Q: What does SCAN give for Ca3In (space group Fm-3m) ((001) in-plane biaxial strain of -1%)?
A: The electronic density of states near the Fermi level (within about 0.2 eV) is 0.688 states/eV per atom and the ⟨v_F⟩ is 4.226 10⁵ m/s.

Task: estimate the LDA result for TaMoS2Te2 (space group P-6m2) (+0.8% uniaxial strain along [0001]).
Answer: electronic density of states near the Fermi level (within about 0.2 eV) 0.627 states/eV per atom, strain energy 0.056 meV atom⁻¹ and uniaxial stress σ (positive in tension) 0.430 GPa

Task: estimate the PBEsol result for WRu3 (space group Pmmm).
Answer: compression modulus 337 GPa

Task: estimate the PBE result for Bi2FeAlO6 (space group R3) ((0001) in-plane biaxial strain of -0.75%).
Answer: out-of-plane strain normal to (0001) 0.411 %

Q: What does MACE-MPA-0 (machine-learned potential) give for Ba2TiZrO6 (space group P4/mmm)?
A: The atomic volume is 14.2 A^3/atom.

Task: estimate the PBE result for wurtzite InSb (space group P63mc) (biaxially strained by +1% in the (11-20) plane, cell otherwise fixed).
Answer: calculated band-gap energy 0.00 eV
Experimentally, unstrained InSb (F-43m) has a band gap of 0.16 eV.

Q: What does PBE give for Ca2MgH4Sb2O10 (space group P-1)?
A: The calculated minimum vertical band gap is 2.902 eV.

Task: estimate the PBEsol result for TiSi2O6 (space group C2).
Answer: atomic volume 14.7 A^3/atom

Q: What does PET-OMat-S+D3(BJ) (machine-learned potential) give for ZrSn4S10 (space group P-3m1) ((0001) in-plane biaxial strain of -1.6%)?
A: The atomic volume is 22.0 A^3/atom.

Q: What does r2SCAN+D3(BJ) give for Mg2CdZn3O6 (space group Cm) (-1.5% uniaxial strain along [001])?
A: The relative permittivity ε_r (electronic contribution, averaged over directions) is 3.876 and the zero-frequency electronic refractive index (directional average) is 1.969.

Task: estimate the PBEsol result for KZn2BO3Cl2 (space group R32) (-0.8% biaxial strain in the (0001) plane).
Answer: out-of-plane strain normal to (0001) 1.142 %

Q: What does r2SCAN give for sulvanite Cu3NbS4 (space group P-43m) (uniaxial strain ε = +1% along [001])?
A: The calculated minimum vertical band gap is 2.246 eV.

Q: What does LDA give for Sc2InN3 (space group C2/m) (remark: doubtful: it includes the strain energy of another functional's geometry)?
A: The ΔE_f is -1.55 eV/atom.

Task: estimate the PBEsol result for rock-salt VC (space group Fm-3m) (remark: without LO-TO splitting).
Answer: highest phonon wavenumber at q = 0 (without LO–TO splitting) 573 cm-1

Task: estimate the LDA result for ordered Hf0.25Zr0.75O2 (space group P-4m2).
Answer: electron band mass 0.78 m₀

Task: estimate the PET-MAD-S 1.6 (machine-learned potential) result for ScAuGe (space group F-43m).
Answer: ΔE_f -0.76 eV/atom

Q: What does PBEsol give for a sheet of NiClI (+1.2% biaxial strain in its plane) (remark: doubtful)?
A: The highest spin moment of any atom is 1.318 μ_B and the strain energy is 1.606 meV atom⁻¹.

Task: estimate the PET-OMat-S (machine-learned potential) result for YSc2Ga2N5 (space group R-3m).
Answer: compression modulus 180 GPa

Q: What does r2SCAN+rVV10 give for Sr2BiNbO6 (space group Amm2)?
A: The atomic volume is 22.4 A^3/atom.

Task: estimate the PET-OMat-S (machine-learned potential) result for ordered Ta0.5Nb0.5P (space group C2) (Imm2 ordering).
Answer: relative energy taking the Pc atomic ordering with 38% unlike-species pairs as zero 0.693 meV atom⁻¹

Task: estimate the GLLB-SC result for a two-dimensional crystal of In8Te4Se3S.
Answer: calculated band-gap energy 2.00 eV

Task: estimate the RPBE result for ordered Zr0.5Ti0.5N (space group P4/mmm).
Answer: atomic volume 11.2 A^3/atom

Q: What does r2SCAN give for TaN (space group P63/mmc) ((11-20) in-plane biaxial strain of -0.5%)?
A: The out-of-plane strain normal to (11-20) is 0.315 %.

Task: estimate the r2SCAN result for TiMoCSi (space group R3m).
Answer: atomic volume 13.1 A^3/atom